Computed values

| Crystal | Symmetry | System | experimental value | Functional | Remark | Result |
|---|---|---|---|---|---|---|
| Magnéli phase V₈O₁₅ | - | +2.25% uniaxial strain along [010], other dimensions held | - | DFT-HSE06 | - | highest spin magnetic moment among all atomic sites 1.419 Bohr magnetons |
| SrLaCu₂Sn₁₂ | I4/mmm | - | - | DFT-PBEsol | - | calculated band gap 0.00 eV |
| W5Co | Cmmm | -0.75% uniaxial strain along [100] | - | DFT-PBEsol | - | length of lattice vector a 4.318 angstrom; length of lattice vector b 13.03 angstrom; lattice parameter c 3.174 angstrom; ρ 18.19 g cm⁻³; mean nearest-neighbour (NN) spacing 2.658 angstrom; minimum distance from Co to its nearest neighbors 2.663 angstrom |
| Hf₂IrPtCu₂Al₂ | Fmm2 | - | - | DFT-r2SCAN | - | ρ 12.37 g cm⁻³; mean nearest-neighbour (NN) spacing 2.608 angstrom; length of lattice vector a 8.794 angstrom; length of lattice vector b 8.835 angstrom; lattice parameter c 12.79 angstrom |
| CsY2TlS4 | P-6m2 | - | - | DSH | - | calculated band gap 3.13 eV |
| K2TeI6 | I4/m | - | - | DD-RSH-CAM | - | calculated E_g^dir 3.036 eV |
| Ba₄AsI₅ | Immm | - | - | MACE-MPA-0 (machine-learned potential) | - | average volume per atom 47.6 Å³ per atom |
| CrB-type NbB | - | +2.25% biaxial strain in the (001) plane, other dimensions held | - | DFT-r2SCAN | - | mean nearest-neighbour (NN) spacing 2.161 angstrom; minimum distance from B to its nearest neighbors 1.879 angstrom; d_max from B to its first coordination shell 1.879 angstrom |
| BaHgPb | P6₃/mmc | - | - | DFT-PBEsol | doubtful: it relaxed to a cell whose proportions differ from the given one's by over 8%; without LO-TO splitting | highest Γ-point phonon frequency 121 1/cm |
| TaNi₇ | I4/mmm | - | - | DFT-r2SCAN | - | near-Fermi-level density of states (DOS, window half-width ≈ 0.2 eV) 1.069 states/eV per atom |
| Ni4Mo3WO16 | C2 | - | - | DFT-r2SCAN | - | average volume per atom 10.5 Å³ per atom |
| Fe₃Si | Fm3̄m | -1.5% uniaxial strain along [111] | unstrained Fe3Si (Fm-3m): volume 11.34 Å³/atom (diffraction) | DFT-PBEsol | - | average volume per atom 10.5 Å³ per atom |
| La2AlSi | Amm2 | -3% biaxial strain in the (010) plane | - | optB88-vdW | - | average volume per atom 26.7 Å³ per atom |
| CaTiO₃ | Amm2 | - | CaTiO3 (Pnma): band gap 3.5 eV (approximate value) | DD-r²SCANH | - | calculated band gap 4.24 eV |
| Y4RuNi3 | I4/mmm | +1.5% biaxial strain in the (001) plane | - | DFT-r2SCAN | - | average volume per atom 19.6 Å³ per atom |
| Fe₅Ge | P4/mmm | - | - | DFT-PBEsol | doubtful: it relaxed to a cell whose proportions differ from the given one's by over 8% | net magnetic moment μ 1.59 μB per atom |
| Ca₂SnN₂ | C2/m | - | - | DFT-PBEsol | - | ρ 4.598 g cm⁻³; mean nearest-neighbour (NN) spacing 2.261 angstrom; length of lattice vector a 10.64 angstrom; length of lattice vector b 4.946 angstrom; lattice parameter c 6.672 angstrom; conventional unit-cell parameter β 111.0 ° |
| Ni₈Cd | I4/mmm | - | - | DFT-r2SCAN | - | formation energy 0.09 eV per atom |
| epsilon-Au₃In | - | +1.5% biaxial strain in the (001) plane | Au3In (Pmmn): a = 4.746, b = 5.864, c = 5.168 Å (X-ray diffraction, on the paper's own axes) | DFT-r2SCAN | - | length of lattice vector a 4.768 angstrom; length of lattice vector b 6.115 angstrom; lattice parameter c 5.098 angstrom; ρ 15.77 g cm⁻³; mean nearest-neighbour (NN) spacing 2.927 angstrom; minimum distance from In to its nearest neighbors 2.930 angstrom |
| Zr₂Ti₂Cr₃N₇ | R3m | - | - | DFT-PBEsol | - | near-Fermi-level density of states (DOS, window half-width ≈ 0.4 eV) 0.428 states/eV per atom; spin polarization ratio near the Fermi energy 12.25 %; highest spin magnetic moment among all atomic sites 2.140 Bohr magnetons |
| TaCoNiAl | F4̄3m | - | - | DFT-PBEsol | - | bulk modulus B 218 GPa |
| Mn₂SnSe₄ | I4̄2m | - | - | PET-OMat-S (machine-learned potential) | doubtful: it relaxed to a cell whose proportions differ from the given one's by over 8% | average volume per atom 28.6 Å³ per atom |
| ordered LaNiSn₀.₅Si₀.₅P | P4mm | - | - | DFT-PBEsol | - | frequency of the lowest Γ-point optical mode (negative values denote imaginary frequencies) 54.37 1/cm |
| CaCdPH | P63mc | +2% biaxial strain in the (0001) plane | - | r²SCAN-L | - | calculated E_g^dir 1.540 eV |